tetragonal HfH2
functional: r²SCAN
V/N: 8.7 Å³ per atom
expt.: volume = 8.79 Å³/atom (diffraction)

VPtS4 (space group P2/m)
functional: PBE+D3(BJ)
shortest Pt–neighbor distance in the first coordination shell: 2.381 angstrom
maximum first-shell bond length around platinum: 2.409 angstrom

Hf2Zr3O10 (space group R-3m)
functional: LDA
V/N: 10.5 Å³ per atom

WMoSe4, sheet
functional: PW91
theoretical band gap: 1.55 eV